tetragonal Cs2GeI2Br4 in P4/mmm
functional: HSEsol
calculated band gap: 0.50 eV

Li3OCl in Pm-3m
functional: HSE06
calculated band gap: 6.43 eV

rhombohedral cesium beryllium borate fluoride (CsBe2(BO3)F2) in R32
functional: HSE06
calculated band gap: 7.68 eV
experiment: optical gap 8.23 eV (UV absorption edge)

MgZnBe2Se4 in I-42m
functional: r2SCANh
calculated band gap: 3.79 eV

cubic Cs2BaCaCl6 in Fm-3m
functional: HSE06
calculated band gap: 6.26 eV

BiSbS3 in Pnma
functional: r2SCAN+D3
calculated band gap: 1.38 eV

cubic cadmium(II) sulfide in F-43m
functional: DD-RSH-CAM with spin-orbit coupling
calculated band gap: 2.66 eV
experiment: band gap 2.42 eV (sphalerite, 298 K)

monoclinic Ag2CuFeO4 in P2/m
functional: r2SCAN+U
calculated band gap: 0.30 eV